Computed values

| Compound | Space group | Case | expt. | Method | Remark | Result |
|---|---|---|---|---|---|---|
| MnAt2 | C2/m | - | - | LDA | - | largest atomic spin magnetic moment 4.717 Bohr magnetons |
| LiVPO5 | C2/m | - | - | r2SCAN | - | largest atomic spin magnetic moment 1.048 Bohr magnetons; ΔE relative to Pnma 120.6 meV atom⁻¹ |
| lead iron tantalate (Pb2FeTaO6) | Pmm2 | - | Pb2FeTaO6 (alloy, R3m): ordered moment 3.08 μB (for Fe, 10 K, neutron powder diffraction) | SCAN+rVV10 | not the ground state | largest atomic spin magnetic moment 4.130 Bohr magnetons |
| Ta2Ir5Fe | Amm2 | - | - | PBEsol | doubtful | largest atomic spin magnetic moment 0.793 Bohr magnetons |
| Sr3Li2Fe2O5Se2 | I4/mmm | - | - | PBEsol+U | - | largest atomic spin magnetic moment 4.276 Bohr magnetons |
| strontium chromium oxide (Sr2Cr2O5) | Pmmm | - | - | HSE06 | - | largest atomic spin magnetic moment 2.837 Bohr magnetons |
| copper(I) hexafluoroantimonate (CuSbF6) | R-3 | - | - | LDA+U | - | largest atomic spin magnetic moment 0.000 Bohr magnetons |
| magnesium yttrium manganese sulfide (Mg2Y2MnS6) | C2/m | with the lattice vectors of Mg2Sc2MnS6 | - | HSE06 | - | largest atomic spin magnetic moment 4.471 Bohr magnetons |